[HSE12s] Sn3O4 (P2_1/c), W substitutional on Sn (6-fold site), 1 in 12 (remark: doubtful: the moment doesn't fit the electron count, so bands are partly filled on this k-mesh): calculated max. energy gap near E_F = 1.009 eV, calculated HOMO-LUMO gap = 0.000 eV, total magnetic moment per cell = 1.5 μ_B, largest local magnetic moment (spin contribution) = 0.728 μ_B; vs experimental value: Sn3O4 (P21/c): band gap 2.61 eV (nanostructure, diffuse reflectance)
[DFT (r2SCAN)] SnGeTe2 (Pm), Pb substituting for Ge (site 2 of 2), 1 in 8: calculated max. energy gap near E_F = 0.465 eV, calculated HOMO-LUMO gap = 0.465 eV
[optB88-vdW] Si6Ge5Sn (Pm): calculated max. energy gap near E_F = 0.412 eV, calculated HOMO-LUMO gap = 0.412 eV
[BEEF-vdW] KTe3O6F (R-3), neutral K vacancy, 44-atom cell (remark: doubtful: the moment doesn't fit the electron count, so bands are partly filled on this k-mesh): calculated max. energy gap near E_F = 3.351 eV, calculated HOMO-LUMO gap = 0.000 eV
[hybrid DFT (HSE06)] Na3InCl6 (R3), neutral interstitial Cl, 30-atom cell: calculated max. energy gap near E_F = 2.410 eV, calculated HOMO-LUMO gap = 2.410 eV, total magnetic moment per cell = 1 μ_B, largest local magnetic moment (spin contribution) = 0.435 μ_B
[DFT (r2SCAN)] Cd7HgS4Se4 (P1): calculated max. energy gap near E_F = 1.036 eV, calculated HOMO-LUMO gap = 1.036 eV
[SCAN+rVV10] double perovskite Sr2InSbO6, Y substitutional on Sr, 12.5% Y: calculated max. energy gap near E_F = 2.409 eV, calculated HOMO-LUMO gap = 0.000 eV; vs experimental value: Sr2InSbO6 (P21/c): optical gap 4.0 eV (roughly, leaving aside a weak absorption at lower energies, at room temperature, by diffuse reflectance, on a powder)
[hybrid DFT (HSE06)] NaLiS (P4/nmm): calculated max. energy gap near E_F = 4.213 eV, calculated HOMO-LUMO gap = 4.213 eV
[HSEsol] BaTi2Nb2O6 (P4/mmm), neutral O vacancy (3-fold site), 33-atom cell: calculated max. energy gap near E_F = 0.287 eV, calculated HOMO-LUMO gap = 0.287 eV
[DFT (LDA)] MnS (I-4m2), Cl substitutional on S, 1 in 16: calculated max. energy gap near E_F = 0.916 eV, calculated HOMO-LUMO gap = 0.000 eV
[hybrid DFT (HSE06)] CdZn6S7 (C2): calculated max. energy gap near E_F = 3.125 eV, calculated HOMO-LUMO gap = 3.125 eV
[hybrid DFT (HSE06)] Cd6S2Se3Te (P31m), neutral Te antisite on the Se site, 36-atom cell: calculated max. energy gap near E_F = 1.796 eV, calculated HOMO-LUMO gap = 1.796 eV
[hybrid DFT (HSE06)] NaAuI4O12 (P1), Mo substitutional on I (site 2 of 4), 1 in 8: calculated max. energy gap near E_F = 1.888 eV, calculated HOMO-LUMO gap = 1.888 eV, total magnetic moment per cell = 1 μ_B, largest local magnetic moment (spin contribution) = 0.548 μ_B; vs experimental value: undoped NaAuI4O12 (P1): band gap 2.6 eV
[DFT (PBEsol)] Cu2B2S3Se (C2), Hg substitutional on Cu, 1 in 8: calculated max. energy gap near E_F = 1.068 eV, calculated HOMO-LUMO gap = 0.000 eV
[optB88-vdW] CuBC4N4 (P-43m), Cl substitutional on Cu, 1 in 4: calculated max. energy gap near E_F = 2.264 eV, calculated HOMO-LUMO gap = 2.264 eV
[hybrid DFT (HSE06)] KLi2As (Pmmn): calculated max. energy gap near E_F = 1.419 eV, calculated HOMO-LUMO gap = 1.419 eV